V2Ir3 (space group Immm) (at 12 GPa) was studied in hybrid DFT (HSE06), where its density of states within about 0.2 eV of the Fermi energy equals 0.578 states/eV per atom. Within GAM, Ge2 Ru3 (space group P-3m1, #164) is found to have a density of states within about 0.2 eV of the Fermi energy of 1.295 states/eV per atom. Hf2Mo (space group I4/mmm) (on the lattice of Nb2Mo) was studied in DFT (r2SCAN), where its density of states within about 0.2 eV of the Fermi energy equals 1.250 states/eV per atom, its Fermi velocity averaged over the Fermi surface equals 3.778 10⁵ m/s, its Drude plasma energy ħω_p averaged over directions equals 5.927 eV, its basal-plane Drude plasma energy ħω_p equals 6.456 eV, its bare c-axis plasma frequency ω_p,c equals 4.694 eV and its ρ_0λ averaged over transport directions equals 6.409 10⁻¹⁶ Ω m². Within r²SCAN+SOC, Co1 Ir1 Mo1 W1 (space group Pmmm, #47) (under biaxial strain of -1.2% in the (001) plane) is found to have a density of states within about 0.2 eV of the Fermi energy of 0.536 states/eV per atom, a Fermi velocity averaged over the Fermi surface of 5.933 10⁵ m/s, a strain-induced change in total energy of 7.094 meV/atom and a ⟨σ_∥⟩ (tension positive) of -6.898 GPa. Within DFT (PBEsol), In1 Zr3 (space group P6_3/mmc, #194) is found to have a density of states within about 0.2 eV of the Fermi energy of 0.937 states/eV per atom. Within DFT (PBEsol), TiPtCu (space group P4/nmm) (on the lattice of TiPtAu) is found to have a density of states within about 0.2 eV of the Fermi energy of 0.442 states/eV per atom, a Drude plasma energy ħω_p averaged over directions of 3.813 eV, a basal-plane Drude plasma energy ħω_p of 4.160 eV, a bare c-axis plasma frequency ω_p,c of 3.001 eV, a ρ_0λ averaged over transport directions of 16.05 10⁻¹⁶ Ω m² and an ab-plane ρ × λ of 13.78 10⁻¹⁶ Ω m². HfTaNbC3 (space group Imm2) was studied in hybrid DFT (HSE06), where its density of states within about 0.2 eV of the Fermi energy equals 0.243 states/eV per atom. Within DFT (PBEsol), TaWAu8 (space group Cmmm) is found to have a density of states within about 0.2 eV of the Fermi energy of 0.442 states/eV per atom. Within vdW-DF2, Au1 F2 (space group Cmce, #64) (+1% strain applied along the [001] axis) is found to have a density of states within about 0.2 eV of the Fermi energy of 0.622 states/eV per atom, a strain-induced change in total energy of 0.122 meV/atom and an axial stress under uniaxial loading (tensile positive) of 0.228 GPa. Co1 Fe5 (space group Cmmm, #65) was studied in DFT (r2SCAN), where its density of states within about 0.2 eV of the Fermi energy equals 0.508 states/eV per atom, its spin polarization P close to the Fermi level equals -53.31 % and its largest atomic spin magnetic moment equals 2.821 μ_B. Within optB86b-vdW, In2S (space group Cmcm) (-4.5% biaxial strain in the (001) plane) is found to have a density of states within about 0.2 eV of the Fermi energy of 0.232 states/eV per atom. Ge1 Nb3 (space group Pm-3m, #221) was studied in mBEEF, where its density of states within about 0.2 eV of the Fermi energy equals 1.008 states/eV per atom and its Fermi velocity averaged over the Fermi surface equals 3.609 10⁵ m/s. Within DFT (PBEsol), Y2ZnCo3 (space group R-3m) is found to have a density of states within about 0.2 eV of the Fermi energy of 1.219 states/eV per atom, a spin polarization P close to the Fermi level of -53.38 %, a VRH shear modulus G of 34.40 GPa, a Young's modulus (Voigt–Reuss–Hill average) of 93.74 GPa, a single-crystal elastic constant C11 of 181.2 GPa and a single-crystal elastic constant C12 of 109.8 GPa. Within BEEF-vdW, Ni5 Ta1 (space group P-62m, #189) (in the VNi5 lattice) is found to have a density of states within about 0.2 eV of the Fermi energy of 0.787 states/eV per atom. Co1 Ru2 (space group P-62m, #189) was studied in DFT (PBEsol), where its density of states within about 0.2 eV of the Fermi energy equals 1.177 states/eV per atom, its Drude plasma energy ħω_p averaged over directions equals 4.610 eV, its bare c-axis plasma frequency ω_p,c equals 5.415 eV, its ρ_0λ averaged over transport directions equals 8.252 10⁻¹⁶ Ω m², its ab-plane ρ × λ equals 10.32 10⁻¹⁶ Ω m² and its out-of-plane (c-axis) ρλ product equals 5.888 10⁻¹⁶ Ω m². Within TM, Ca1 Ga1 Pt2 Sr1 (space group Imm2, #44) (under biaxial strain of -1% in the (010) plane) is found to have a density of states within about 0.2 eV of the Fermi energy of 0.401 states/eV per atom. Within DFT (r2SCAN), In2 Pd1 Zn3 Zr2 (space group P-4m2, #115) (in the Zr2PdCu3In2 lattice) is found to have a density of states within about 0.2 eV of the Fermi energy of 0.393 states/eV per atom. Al1 Pd1 Rh1 Zn1 (space group P4mm, #99) (in the RhPdZnGa lattice) was studied in BEEF-vdW, where its density of states within about 0.2 eV of the Fermi energy equals 0.345 states/eV per atom, its Fermi velocity averaged over the Fermi surface equals 5.558 10⁵ m/s, its Drude plasma energy ħω_p averaged over directions equals 5.158 eV, its basal-plane Drude plasma energy ħω_p equals 5.482 eV, its bare c-axis plasma frequency ω_p,c equals 4.439 eV and its ρ_0λ averaged over transport directions equals 14.07 10⁻¹⁶ Ω m². Within hybrid DFT (HSE06), Si4C3Ge (space group P-43m) (at 8 GPa) is found to have a density of states within about 0.2 eV of the Fermi energy of 0.070 states/eV per atom. Within PBEsol+SOC, ordered Hf0.5Ti0.5Li (space group P4mm, #99) is found to have a density of states within about 0.2 eV of the Fermi energy of 0.738 states/eV per atom and a Fermi velocity averaged over the Fermi surface of 2.738 10⁵ m/s. Within OFR2, Ag1 Al1 Sc1 Y1 (space group F-43m, #216) (in the MgYScAl lattice) is found to have a density of states within about 0.2 eV of the Fermi energy of 0.720 states/eV per atom and a Fermi velocity averaged over the Fermi surface of 3.090 10⁵ m/s. Fe2 Si1 (space group P-3m1, #164) was studied in HSE12s (remark: doubtful: the cells may be in different spin or electronic states, so their differences needn't come from the stated change), where its density of states within about 0.2 eV of the Fermi energy equals 0.420 states/eV per atom, its spin polarization P close to the Fermi level equals -51.08 % and its largest atomic spin magnetic moment equals 3.273 μ_B. γ-TiCu (under biaxial strain of -2.4% in the (100) plane) was studied in r²SCAN+D3(BJ)-ATM, where its density of states within about 0.2 eV of the Fermi energy equals 0.559 states/eV per atom, its Fermi velocity averaged over the Fermi surface equals 3.978 10⁵ m/s, its strain-induced change in total energy equals 10.21 meV/atom and its ⟨σ_∥⟩ (tension positive) equals -4.920 GPa. Within hybrid DFT (HSE06), As2 Cu2 Ti1 (space group P-3m1, #164) is found to have a density of states within about 0.2 eV of the Fermi energy of 0.151 states/eV per atom, a VRH shear modulus G of 52.34 GPa, a Young's modulus (Voigt–Reuss–Hill average) of 136.3 GPa, a single-crystal elastic constant C11 of 186.3 GPa, a single-crystal elastic constant C12 of 82.55 GPa and a single-crystal elastic constant C13 of 79.23 GPa. BaSrPtBr (space group P21/m) (on the lattice of BaSrPtI) was studied in DFT (r2SCAN), where its density of states within about 0.2 eV of the Fermi energy equals 0.385 states/eV per atom. Cd4 Mo1 (space group Im-3m, #229) (in the MoIn4 lattice) was studied in TM, where its density of states within about 0.2 eV of the Fermi energy equals 0.734 states/eV per atom, its spin polarization P close to the Fermi level equals -40.71 % and its largest atomic spin magnetic moment equals 1.639 μ_B. Within SCAN, Co1 Hf1 Ni1 Si3 (space group R3m, #160) (+1% biaxial strain in (0001), no Poisson relaxation) is found to have a density of states within about 0.2 eV of the Fermi energy of 0.328 states/eV per atom. Within WC, Ag1 Bi1 Cu1 (space group P6_3mc, #186) is found to have a density of states within about 0.2 eV of the Fermi energy of 0.430 states/eV per atom. Within DFT-LDA, Au3 Si1 (space group Cmmm, #65) is found to have a density of states within about 0.2 eV of the Fermi energy of 0.430 states/eV per atom and a Fermi velocity averaged over the Fermi surface of 7.307 10⁵ m/s. Within r²SCAN+D3(BJ), La1 Mn1 Si1 (space group P4/nmm, #129) is found to have a density of states within about 0.2 eV of the Fermi energy of 0.540 states/eV per atom, a spin polarization P close to the Fermi level of -76.54 % and a largest atomic spin magnetic moment of 2.455 μ_B. Experiment gives La1 Mn1 Si1 (P4/nmm) an ordered moment of 3.27 μB (powder, for Mn, 1.4 K, neutron diffraction). Lu3Sb2S (space group P-3m1) (on the lattice of Sc3Sb2S) was studied in r²SCAN+SOC, where its density of states within about 0.2 eV of the Fermi energy equals 0.233 states/eV per atom. Ba1 C2 Fe2 (space group I4/mmm, #139) (under biaxial strain of +3% in the (001) plane) was studied in hybrid DFT (HSE06), where its density of states within about 0.2 eV of the Fermi energy equals 0.186 states/eV per atom, its strain-induced change in total energy equals 32.45 meV/atom and its ⟨σ_∥⟩ (tension positive) equals 12.15 GPa.